First-principles data

DFT (PBEsol) gives the InGaPAs(010) surface (Cm, No. 8) (10.2 Å slab) an electron affinity of 4.23 eV.
DFT-LDA predicts that the (100) surface of C54 TiGe2 (Fddd) (6.2 Å film) (remark: doubtful: it includes the strain energy of another functional's geometry) has a surface energy of 1.92 J/m².
PBE+D3(BJ) gives ordered Sn0.5Si0.5O2 (Pmn21, No. 31) a calculated band gap of 1.89 eV.
DFT (PBE) gives the W2MoSi6(001) surface (C2/m, No. 12) (8.9 Å slab) a surface energy of 2.70 J/m².
r2SCAN meta-GGA gives C substituting for N (next to 3 Si) in Ge3Si3N8 (P-6) (12.5% C) (remark: doubtful) a net spin moment of the cell of 0.111 μB and a largest spin moment on one atom of 0.051 μB.
DFT (PBEsol) gives the Au2InGa2(0001) surface (P63/mmc, No. 194) (19.3 Å slab) a density of states within about 0.2 eV of the Fermi level of 0.377 states/eV per atom.
r²SCAN+rVV10 predicts that gold substituting for palladium (Au_Pd) in kotulskite (PdTe) (1 of 16 replaced) has a density of states within about 0.4 eV of the Fermi level of 0.499 states/eV per atom.
WC gives the tetragonal Pt2Si(100) surface (4.0 Å slab) a work function of 5.39 eV. In experiments on Pt2Si (I4/mmm), the work function is 5.17 eV (photoemission in ultrahigh vacuum).
DFT-LDA gives MgZn5O6 (R3, No. 146) a lattice constant a of 5.547 Å and a lattice constant c of 15.45 Å.
DFT-LDA gives HfSnS2Se2 (Pm, No. 6) a volume of 22.9 Å³ per atom.
r2SCAN meta-GGA predicts that a neutral antimony antisite on the aluminum site (Sb_Al) (site 2 of 3) in Ga3Al3As5Sb (P1, No. 1) (24-atom cell, chemical potentials of the pure elements) (remark: doubtful) has a defect formation energy of 2.63 eV.
DFT (PBE) gives the RuCuAl4(100) surface (I422, No. 97) (12.0 Å slab) a surface energy of 1.60 J/m².